Pb2TeS (R-3m) | PET-OMAD-S (machine-learned potential) | heat of formation: -0.4 eV/atom
Sn2GeTe3 (P-3m1) | DFT (PBE) | atomic volume: 31 Å^3/atom
TiSiO4 (C2) | SevenNet-0 (machine-learned potential) (remark: without LO-TO splitting) | top zone-centre optical mode: 1179 cm⁻¹
GeSi11 (P-4m2), +3.6% biaxial strain in the (001) plane, other dimensions held | DFT (PBE) | hole effective mass (harmonic mean over directions): 0.183 m_0 | energy relative to the unstrained structure: 31.44 meV per atom | direction-averaged in-plane stress σ_ip (positive for tension): 6.293 GPa
AgBiO2 (P63/mmc) | DFT (PBEsol) | density: 7.982 g/cc | average nearest-neighbor distance ⟨d_NN⟩: 2.121 angstrom | lattice parameter a: 3.646 angstrom | cell length c: 12.61 angstrom | smallest separation between any bismuth atom and another atom: 2.384 angstrom
Ni2CuSn (Ama2), +0.5% biaxial strain in the (001) plane | DFT (PBE) | mean density of states in a window of roughly ±0.2 eV centred on E_F: 0.645 states/eV per atom | energy relative to the unstrained structure: 0.567 meV per atom | direction-averaged in-plane stress σ_ip (positive for tension): 1.203 GPa
CdSnSe2 (P3m1), on the lattice of CdZnSe2 | DFT-LDA (remark: without LO-TO splitting) | top zone-centre optical mode: 260 cm⁻¹
Co (Fm-3m) | revPBE | mean density of states in a window of roughly ±0.2 eV centred on E_F: 1.119 states/eV per atom | mean carrier speed at the Fermi energy: 3.847 10⁵ m/s | spin polarisation of the electronic states near the Fermi level: -73.44 % | maximum atom-resolved spin moment: 1.685 μ_B [lab value: Co (cubic close-packed (fcc), nanocrystalline, Fm-3m): ordered moment = 1.8 μB (film, 21.6 nm, for Co, 300 K, SQUID magnetometry)]
PbSiC2 (Pmm2), at 2 GPa | rev-vdW-DF2 | lattice parameter a: 2.674 angstrom | length of lattice vector b: 3.119 angstrom | cell length c: 7.306 angstrom | density: 7.068 g/cc | average nearest-neighbor distance ⟨d_NN⟩: 1.896 angstrom | shortest C nearest-neighbour distance: 1.502 angstrom
Co2NiCu2 (R3m) | MACE-MPA-0 (machine-learned potential) | bulk modulus: 169 GPa
BaMnF5 (P212121) | PBE+U | maximum atom-resolved spin moment: 3.830 μ_B
SrCuSb (P63/mmc), -2% uniaxial strain along [0001] | DFT (PBE) | atomic volume: 26 Å^3/atom
vacancy-ordered double perovskite Cs2HfI6 | r2SCAN meta-GGA | atomic volume: 46 Å^3/atom [lab value: volume = 43.46 Å³/atom (diffraction)]
Ti4InAlC2 (P-6m2), -3% biaxial strain in the (0001) plane | DFT (PBE) | mean density of states in a window of roughly ±0.2 eV centred on E_F: 0.365 states/eV per atom | energy relative to the unstrained structure: 30.08 meV per atom | direction-averaged in-plane stress σ_ip (positive for tension): -11.29 GPa
Y4PO4Cl (C2/m) | RPBE (remark: doubtful: it includes the strain energy of another functional's geometry) | heat of formation: -2.9 eV/atom
CrMn2GaN (P4/mmm), -3% biaxial strain in the (001) plane | DFT-LDA | atomic volume: 10 Å^3/atom
SnGeO4 (P2/c), -3.6% biaxial strain in the (100) plane, other dimensions held | r2SCAN meta-GGA (remark: without LO-TO splitting) | top zone-centre optical mode: 874 cm⁻¹
t-ZrO2 | DFT (PBE) (remark: doubtful: it includes the strain energy of another functional's geometry) | relative energy vs. the P21/c polymorph: 34.41 meV per atom
HfC (P63mc) | PET-OMat-S (machine-learned potential) (remark: doubtful: it relaxed to a cell whose proportions differ from the given one's by over 8%) | heat of formation: -0.5 eV/atom [lab value: HfC (NaCl type, Fm-3m): formation enthalpy = -219 kJ/mol]
SnSiO4 (F-43m) | PBE0 | theoretical minimum direct band gap: 5.632 eV
InB5N3P3 (Amm2) | r2SCAN meta-GGA | mean density of states in a window of roughly ±0.4 eV centred on E_F: 0.277 states/eV per atom
Pt | AM05 | density of states at the Fermi level: 1.951 states/eV per atom | mean carrier speed at the Fermi energy: 4.256 10⁵ m/s | elastic modulus C11: 348.8 GPa | elastic modulus C12: 257.7 GPa [lab value: C11 = 346.7 GPa (fcc, 298 K), C12 = 251 GPa (fcc)]
NiCu3 (I4/mmm) | DFT-LDA | mean density of states in a window of roughly ±0.2 eV centred on E_F: 0.425 states/eV per atom | mean carrier speed at the Fermi energy: 6.005 10⁵ m/s
GeAsSe, two-dimensional structure, +1% uniaxial strain in its plane, at right angles to a shortest lattice vector | HSE06@PBE | conduction band minimum below the vacuum level: 3.6 eV